Crystal; Space group; System; Functional; Remark; Result; measured
HfBC; P63/mmc; -; LDA; -; cell volume per atom 9 A^3/atom; -
BaAs2Sb; C2/m; -; ωB97X; -; calculated band-gap energy 4.6 eV; -
rhombohedral Al₄C₃; R3̄m, No. 166; +2.4% uniaxial deformation along [112̄0]; r2SCAN; -; cell volume per atom 12 A^3/atom; unstrained Al4C3 (R-3m): volume = 11.42 Å³/atom (diffraction)
CH₃Cl; Cmc2₁, No. 36; -; PET-OMat-S+D3(BJ) (machine-learned potential); -; lowest optical phonon frequency at Γ (imaginary shown as negative) 46.87 cm-1; -
ZnIn₂Se₄; P4̄2m, No. 111; -; PBEsol; -; conduction-band effective mass 0.11 m_e; -
NaInH₄; Cmcm, No. 63; -; GAM; doubtful: it relaxed to a cell whose proportions differ from the given one's by over 8%; "lowest optical phonon frequency at Γ (imaginary shown as negative) 26.33 cm-1; mean clamped-ion dielectric constant 2.708; static refractive index n(0) averaged over directions 1.645"; -
ordered Zn₀.₅Cd₀.₅Ga₂O₄; F4̄3m, No. 216; -; PET-OMat-S (machine-learned potential); -; cell volume per atom 11 A^3/atom; -
BaLaPd₂Sb₂; P3̄m1, No. 164; -; PBEsol; -; "unit cell dimension a 4.561 Å; c-axis length 8.944 Å; density 7.549 g/cm³; avg. NN distance rNN 2.901 Å"; -
ZrRuRh₂B; P4/mmm, No. 123; -; PBEsol; -; "mean density of states in a window of roughly ±0.2 eV centred on EF 0.585 states/eV per atom; VRH shear modulus G 123.6 GPa; polycrystalline Young's modulus (Hill) 317.8 GPa; C11 475.6 GPa; C12 127.9 GPa; C13 136.3 GPa"; -
WCoPt; Imm2, No. 44; +2% uniaxial deformation along [010]; PET-OMat-S (machine-learned potential); -; "strain energy per atom 2.494 meV/atom; σ (uniaxial, tension positive) 3.063 GPa"; -
Bi₂O₂Te; I4/mmm, No. 139; (110) biaxial strain, ε∥ = +1.6%, ε⊥ = 0; PBEsol; -; calculated band-gap energy 0.0 eV; -
L12 HfPt3; Pm-3m; -2.25% biaxial strain in the (001) plane, other dimensions held; LDA; -; "mean density of states in a window of roughly ±0.2 eV centred on EF 0.085 states/eV per atom; strain energy per atom 32.83 meV/atom; mean in-plane stress σ∥ (positive = tensile) -16.19 GPa"; -
PtAl3; Pm-3m; -; PBEsol; -; enthalpy of formation -0.5 eV/atom; -
Sn₅GeSiC₃; Cm, No. 8; -; r2SCAN; -; cell volume per atom 20 A^3/atom; -
CdGaBiTe; R3m, No. 160; keeping the CdAlBiTe lattice; LDA; -; mean density of states in a window of roughly ±0.2 eV centred on EF 0.038 states/eV per atom; -
ReMoB2; Amm2; -; HSE06; -; enthalpy of formation -0.3 eV/atom; -
ordered In₀.₈Ga₀.₂As₀.₆Sb₀.₄; R3m, No. 160; -; optB88-vdW; -; incompressibility 43 GPa; -
CoPdNi₄; P3m1, No. 156; +2.4% [112̄0] uniaxial strain, lateral dimensions fixed; r2SCAN+rVV10; -; magnetic moment per atom 0.9 Bohr magnetons per atom; -
Hf₂InC MAX phase; -; at p = 8 GPa; MS0; -; mean density of states in a window of roughly ±0.2 eV centred on EF 0.228 states/eV per atom; -
ordered Cd₀.₇₅Zn₀.₂₅Se₀.₇₅Te₀.₂₅; Cm, No. 8; at p = 3 GPa; HSE06; -; "unit cell dimension a 15.80 Å; b-axis length 4.245 Å; c-axis length 7.388 Å; density 5.808 g/cm³; avg. NN distance rNN 2.552 Å; shortest Se–X distance (X in the first shell) 2.452 Å"; -
B₃N₂Sb; R32, No. 155; -; TPSS; -; conduction-band effective mass 0.86 m_e; -
LaScIn₂N₄; C2/m, No. 12; -; PBEsol; -; "polycrystalline transverse sound velocity 2.902 km s⁻¹; Debye temperature from elastic constants 404.3 K"; -
MgZrTiO₅; Cmc2₁, No. 36; at p = 8 GPa; HISS; -; calculated direct gap Eg,dir 6.037 eV; -
CaGeP₂O₈; C2/m, No. 12; keeping the SrGeP₂O₈ lattice; HSE06; -; calculated band-gap energy 6.1 eV; -